SnBr₄ (tetrabromostannane) (P2₁/c), pressure: 2 GPa; rev-vdW-DF2; volume: 30.9 Å^3/atom [expt.: SnBr4 (P21/c) at ambient pressure: volume 38.96 Å³/atom (diffraction)]
ordered GaP₀.₅Sb₀.₅ (P4̄m2), (001) in-plane biaxial strain of +1%; PET-OMAD-S (machine-learned potential); volume: 24.3 Å^3/atom
CoSi (cobalt monosilicide) (P6₃/mmc), B4-type starting model; PBE; volume: 15.0 Å^3/atom
LaB₆ (lanthanum hexaboride) (Pm3̄m); r²SCAN+rVV10; volume: 10.2 Å^3/atom [expt.: volume 10.26 Å³/atom (diffraction)]
ordered CaSe₀.₅Te₀.₅ (R3m); r2SCAN; volume: 39.7 Å^3/atom
MoCoSi4 (P4/mmm); r2SCAN; volume: 14.0 Å^3/atom
TiO2-II (Pbcn), +0.5% uniaxial strain along [001]; GFN1-xTB (tight binding); volume: 9.2 Å^3/atom [expt.: unstrained TiO2 (P42/mnm): volume 10.39 Å³/atom (300 K, diffraction)]
ordered Mg₀.₂₅Zn₀.₇₅O (P3m1), (0001) in-plane biaxial strain of -0.5%; r2SCAN; volume: 11.8 Å^3/atom
ordered CdSe₀.₅Te₀.₅ (R3m); bond-order (force field); volume: 30.7 Å^3/atom
WMoCSi (Pmm2), (100) in-plane biaxial strain of +0.5%; PBE; volume: 13.1 Å^3/atom
Ga₃P₂As (Cm), Imm2 ordered phase; PBE; volume: 22.2 Å^3/atom
ordered Cs₀.₅Rb₀.₅SnBr₃ (P4/mmm); LAK; volume: 40.8 Å^3/atom
TiSO₅ (Pnma); PBE; volume: 14.1 Å^3/atom [expt.: volume 12.95 Å³/atom (298 K, diffraction)]
TaHf₃N₄ (R3̄m), pressure: 1.5 GPa; r2SCAN; volume: 11.3 Å^3/atom
CdLiBi (P4/nmm); RPBE+D3; volume: 24.3 Å^3/atom
Zn₃GeO₄ (R3m), (0001) in-plane biaxial strain of +1%; rev-vdW-DF2; volume: 12.7 Å^3/atom
ScN (scandium(III) nitride) (P6₃/mmc); LDA; volume: 12.9 Å^3/atom [expt.: ScN (Fm-3m): volume 10.94 Å³/atom (diffraction)]
Nd₃Tl (Pm3̄m); PBE; volume: 31.0 Å^3/atom [expt.: volume 29.81 Å³/atom (diffraction)]
YSc₂InN₄ (P2/m); r²SCAN+D3(BJ); volume: 12.4 Å^3/atom
ordered W₀.₅Mo₀.₅SSe (Pm); MACE-MPA-0+D3(BJ) (machine-learned potential); volume: 19.2 Å^3/atom
InGa2As3 (I-4m2); CHGNet 0.3.0 (machine-learned potential); volume: 25.8 Å^3/atom
Sc2O2Te (I4/mmm), +1% uniaxial strain along [001]; PBE; volume: 16.6 Å^3/atom
TaVO₅ (Pm), pressure: 20 GPa; PET-OMAD-S (machine-learned potential); volume: 10.4 Å^3/atom [expt.: TaVO5 (Pnma) at ambient pressure: volume 16.19 Å³/atom (diffraction)]
Ag₃Cu₃Sn₂ (Pm), (001) in-plane biaxial strain of -1%; PET-OMAD-S (machine-learned potential); volume: 15.9 Å^3/atom